First-principles data

crystal & symmetry & case & theory & remark & result & measured \\
\hline
PtNiCu$_2$Al$_4$ & Pmmm & - & DFT-PBE & doubtful: it includes the strain energy of another functional's geometry & E$_{form}$ -0.49 eV atom⁻¹ & - \\
CoCu$_3$ & R$\bar{3}$m & - & MEAM (force field) & - & average volume per atom 11.7 Å^3/atom & - \\
Hf$_4$Sn$_3$ & P6/mmm & - & DFT-PBEsol & - & density of states N(E) averaged over approximately E$_F$ ± 0.2 eV 0.570 states/eV per atom & - \\
ordered Zr$_{0.5}$Ti$_{0.5}$S$_2$ & P$\bar{3}$m1 & +3% biaxial strain in the (0001) plane & PBE+D3(BJ) & - & lattice parameter along the a axis 3.613 angstrom; cell length c 11.06 angstrom; mass per unit volume 3.551 g/cm^3; average distance from each atom to its closest neighbor 2.510 angstrom; smallest first-neighbour distance of zirconium 2.551 angstrom; longest Zr–neighbour distance in the first coordination sphere 2.551 angstrom & - \\
SnPbSTe & R3m & - & DFT-PBE & - & E$_{form}$ -0.28 eV atom⁻¹ & - \\
ordered Sn$_{0.125}$Si$_{0.875}$C & Pm & +1.5% biaxial strain in the (001) plane & HSE06@PBE & - & computed min. direct gap 2.616 eV & - \\
Mn2SbCl & P3m1 & - & MACE-MPA-0 (machine-learned potential) & doubtful: it relaxed to a cell whose proportions differ from the given one's by over 8% & elastic tensor component C$_{11}$ 8.06 GPa; elastic tensor component C$_{12}$ 45.28 GPa; elastic tensor component C$_{13}$ 23.80 GPa; elastic tensor component C$_{33}$ 44.71 GPa; elastic tensor component C$_{44}$ 9.58 GPa & - \\
Ta$_2$CS & Amm2 & +0.8% biaxial strain in the (001) plane & DFT-PBEsol & - & lattice parameter along the a axis 6.178 angstrom; lattice constant b 9.519 angstrom; cell length c 5.840 angstrom; mass per unit volume 11.78 g/cm^3; average distance from each atom to its closest neighbor 2.175 angstrom; smallest first-neighbour distance of carbon 2.009 angstrom & - \\
Ta$_3$MnRu$_4$C$_2$ & P4/mbm & - & DFT-PBE & - & highest spin magnetic moment among all atomic sites 0.000 μB & - \\
InGa$_3$Al$_3$P$_7$ & Cm & - & DFT-PBEsol & - & E$_{form}$ -0.44 eV atom⁻¹ & - \\
Ba2RuSnO6 & P4/mmm & - & DFT (r2SCAN) & doubtful: it includes the strain energy of another functional's geometry & E$_{form}$ -2.22 eV atom⁻¹ & - \\
alpha-tin & - & - & DFT-PBEsol & - & average volume per atom 35.0 Å^3/atom & volume 34.19 Å³/atom (diffraction) \\
Fe2Ni3Ag3 & P4mm & - & DFT-PBEsol & doubtful: it includes the strain energy of another functional's geometry & E$_{form}$ 0.25 eV atom⁻¹ & - \\
WMo3Te8 & Pmm2 & - & rVV10 & - & longest Mo–neighbour distance in the first coordination sphere 2.769 angstrom & - \\
OsCo & Pm$\bar{3}$m & on the lattice of FeCo & DFT-PBEsol & - & magnetization M 0.58 Bohr magnetons per atom & - \\
GaAlBAs$_3$ & P3m1 & - & PET-MAD-S 1.6 (machine-learned potential) & - & elastic tensor component C$_{44}$ 45.74 GPa & - \\
BaCaHfZrO$_6$ & F$\bar{4}$3m & on the lattice of SrCaHfZrO6 & HSE06@PBE & - & computed min. direct gap 5.328 eV & - \\
Ag$_2$Mn$_2$OF$_6$ & Fd$\bar{3}$m & - & PBE+U & - & magnetization M 0.73 Bohr magnetons per atom & - \\
AgIn & P4/mmm & +1% biaxial strain in the (110) plane & PBEsol+D3(BJ) & - & density of states N(E) averaged over approximately E$_F$ ± 0.2 eV 0.335 states/eV per atom; mean magnitude of the group velocity on the Fermi surface 12.33 10⁵ m/s & - \\
4H-ZnS & P63mc & - & vdW-DF-cx & doubtful: it includes the strain energy of another functional's geometry & relative energy E$_{rel}$ (reference: P3m1 structure) 0.96 meV/atom & - \\
Cd2SSe & R-3m & at 2 GPa & DFT-PBE & - & lattice parameter along the a axis 3.931 angstrom; cell length c 19.30 angstrom; mass per unit volume 6.478 g/cm^3; average distance from each atom to its closest neighbor 2.764 angstrom; mean distance between the cadmium site and the 6 closest atoms 2.782 angstrom & - \\
PtAu & R$\bar{3}$m & +0.8% biaxial strain in the (0001) plane & DFT-PBE & - & density of states N(E) averaged over approximately E$_F$ ± 0.2 eV 0.611 states/eV per atom; mean magnitude of the group velocity on the Fermi surface 6.096 10⁵ m/s & - \\
Ga$_6$AlInP$_8$ & Pm & +1.6% uniaxial strain along [010] & GLLB-SC & - & m$_h$* (harmonic average over directions) 0.251 m0 & - \\
TaVN$_2$ & P$\bar{6}$ & +1.5% uniaxial strain along [1-100] & PET-OMAD-S (machine-learned potential) & - & average volume per atom 10.2 Å^3/atom & - \\
NbW$_3$Se$_8$ & Imm2 & at 6 GPa & GFN1-xTB (tight binding) & - & average volume per atom 17.0 Å^3/atom & - \\
tetragonal dimanganese antimonide & - & -2.4% biaxial strain in the (001) plane, other dimensions held & DFT-PBE & - & density of states N(E) averaged over approximately E$_F$ ± 0.4 eV 0.838 states/eV per atom; highest spin magnetic moment among all atomic sites 3.105 μB; direction-averaged in-plane stress σ$_{ip}$ (positive for tension) -5.450 GPa & unstrained Mn2Sb (P4/nmm): ordered moment 2.13 μB (single crystal, for Mn, single-crystal neutron diffraction extrapolated to 0 K) \\
YTaBr$_7$Cl & P1 & -1.2% biaxial strain in the (100) plane & optB88-vdW & doubtful & m$_h$* (harmonic average over directions) 2.030 m0 & - \\
MgMnGeO$_5$ & C2/c & - & PBE+U & - & magnetization M 0.38 Bohr magnetons per atom & - \\
Sn2GeSiO8 & P2/m & +3% biaxial strain in the (001) plane & HSE06@PBE & - & computed bandgap 2.92 eV & - \\
TiTaWSi$_6$ & P2 & +1.5% uniaxial strain along [001] & DFT (r2SCAN) & - & longest W–neighbour distance in the first coordination sphere 2.795 angstrom; average strain perpendicular to the loading direction -0.201 % & - \\
NiCu$_2$Zn & P4/mmm & -1% biaxial strain in the (001) plane & RPBE & - & average volume per atom 12.3 Å^3/atom & unstrained NiCu2Zn (P4/mmm): volume 12.01 Å³/atom (diffraction) \\
Rh$_3$Cu$_3$Sn$_2$ & R$\bar{3}$m & - & SevenNet-l3i5 (machine-learned potential) & - & E$_{form}$ -0.16 eV atom⁻¹ & - \\